First-principles data

Crystal	Space group	Theory	Remark	Result	experiment
hexagonal Y-Ir-Pd-Sn compound Y3IrPd2Sn3	P-62m, #189	DFT-r2SCAN	-	G-modulus 43.7 GPa; Young's modulus E 116 GPa; Poisson's coefficient ν 0.33; volumetric mass density 8.80 g/cm^3; bulk modulus under hydrostatic loading 110 GPa; universal anisotropic index 1.1	-
orthorhombic barium cerium zinc nitride (BaCe2ZnN4)	Cmcm, #63	DFT-r2SCAN	-	Zn 3d orbital occupancy per atom 9.9; VBM-referenced center of mass of the occupied Zn 3d partial DOS -6.18 eV; N 2p orbital occupancy per atom 4.1; VBM-referenced center of mass of the occupied N 2p partial DOS -1.47 eV	-
Hg2VO3(AsO4)	Cm	r²SCAN shifted to the HSE06 gap	-	refractive index at 589 nm in a direction 29° from the a axis 2.04; RI at 589 nm (along b) 2.18; 589 nm refractive index for polarization 42° off the c-axis 2.20	-
Zr8Sn2C3N3	P-3m1	DFT-r2SCAN	-	CIELAB lightness 80; a* 0.00; b* value 6; CIELAB chroma 6	-
monoclinic Au-Ga-Sn compound AuGaSn3	C2/c, #15	DFT-r2SCAN	-	V_zz(Ga) 4.72 ×10²¹ V/m²; η of the EFG at Ga 0.23; Ga quadrupolar coupling magnitude 19.5 MHz; frequency of the uppermost Ga NQR line 9.84 MHz	-
monoclinic C5H6NO7V3	P2_1, #4	r²SCAN+rVV10	-	volume 11 Å^3/atom	volume = 11.53 Å³/atom (296 K, diffraction)
hexagonal Lu-Sn compound Lu5Sn3	P6_3/mcm, #193	DFT-r2SCAN	-	mean Bader charge on lutetium atoms 1.27 e; mean Bader charge on tin atoms -2.12 e	-
orthorhombic rubidium silver vanadium telluride (Rb2AgVTe4)	Fddd, #70	r²SCAN+rVV10	-	distance to the convex hull 37 meV atom⁻¹; cohesive energy 3.18 eV per atom; volumetric mass density 4.89 g/cm^3; formation energy per atom including spin-orbit coupling -0.702 eV per atom	-
trigonal silver indium molybdate	P-3m1, #164	DFT-r2SCAN	-	energy spacing of the two uppermost valence bands 0.00 eV	-
monoclinic C12H8MoN2O4Zn	P2_1/m, #11	r²SCAN+rVV10	elastically unstable	elastic constant C46 3.5 GPa	-
rhombohedral Sc-Co-Zn compound Sc2Co3Zn	R-3m, #166	DFT-r2SCAN	-	width of the hyperbolic region 0.00 eV; mean interband ε″ (800–2500 nm) 34	-
monoclinic C10H18P2Sn	C2/c, #15	r²SCAN+rVV10	-	distance between the nearest carbon and hydrogen atoms 1.09 Å; first-neighbor distance r(C–C) 1.51 Å; distance between the nearest carbon and phosphorus atoms 1.80 Å; distance between the nearest tin and carbon atoms 2.43 Å	-